DFT results

[DFT-PBEsol] MgCd2ZnSe4 (#38), -2.4% uniaxial strain along [100] (remark: doubtful): static relative permittivity = 10.0
[RPBE] cubic cadmium fluoride: static relative permittivity = 10.7 [lab value: static permittivity = 8.33 (fluorite, 298 K)]
[PBE+D3(BJ)] WMoSe4 (#187), on the lattice of WMoS4 (remark: doubtful): static relative permittivity = 16.5
[DFT-PBEsol] Zn4GeSiO8 (#156): static relative permittivity = 13.2
[PBE+D3(BJ)] antimony tribromide (#148): static relative permittivity = 15.1 [lab value: SbBr3 (phase not stated): static permittivity = 5.1 (293 K)]
[DFT-PBE] scandium thiophosphate (#82): static relative permittivity = 9.3
[PBE+D3(BJ)] HfNCl (R-3m), +2.4% biaxial strain in the (0001) plane, other dimensions held: static relative permittivity = 11.1
[DFT (LDA)] TiHfO4 (F-43m), on the lattice of GeHfO4: static relative permittivity = 4.5 [lab value: unstrained TiHfO4 (Pbcn): static permittivity = 33.3 (ceramic, quenched (high) form)]
[DFT-PBE] K5RbS6 (Amm2), -3% biaxial strain in the (100) plane: static relative permittivity = 5.7
[DFT-PBE] lead metaantimonate (#162), at 1.5 GPa: static relative permittivity = 16.1
[PBE+D3(BJ)] rock-salt sodium iodide: static relative permittivity = 6.8 [lab value: static permittivity = 7.28 (293 K)]
[DFT-PBEsol] BaSe3 (P-421m), +3% uniaxial strain along [100] (remark: doubtful): static relative permittivity = 17.0
[DFT-PBEsol] Sr2GaTaO6 (Fm-3m), +1% biaxial strain in the (110) plane: static relative permittivity = 39.1 [lab value: unstrained Sr2GaTaO6 (complex perovskite): static permittivity = 27 (at microwave frequency)]
[DFT-PBEsol] gamma-silicon nitride (#227), at 6 GPa: static relative permittivity = 12.1 [lab value: Si3N4 (amorphous) at ambient pressure: static permittivity = 7.5 (298 K)]
[DFT-PBEsol] yttrium orthoaluminate (#167): static relative permittivity = 56.5 [lab value: YAlO3 (Pnma): static permittivity = 16 (300 K, at 10 GHz)]
[DFT-PBEsol] zinc-blende CdS (F-43m) (remark: doubtful): static relative permittivity = 9.9 [lab value: CdS (P63mc): static permittivity = 9.12]
[DFT-PBE] rutile-type zirconia, +1.2% biaxial strain in the (100) plane: static relative permittivity = 45.7 [lab value: unstrained ZrO2 (phase not stated): static permittivity = 25]
[DFT-PBEsol] smithsonite (zinc carbonate): static relative permittivity = 10.0 [lab value: static permittivity = 9.58 (powder, coaxial line at 900 MHz)]
[DFT-PBE] FeAsS (P21/c), -4.5% biaxial strain in the (100) plane (remark: doubtful): static relative permittivity = 34.6
[PBE+D3(BJ)] ZrCl4 (P2/c), -2% uniaxial strain along [100]: static relative permittivity = 6.1
[DFT-PBEsol] InGa2YN4 (P-42m): static relative permittivity = 12.8
[DFT-PBEsol] Mg3S2Se (#156): static relative permittivity = 7.0
[DFT-PBE] Al3As2Sb (#119) (remark: doubtful): static relative permittivity = 12.5
[DFT-PBEsol] MgZnO2 (R-3m), -2% uniaxial strain along [0001]: static relative permittivity = 15.4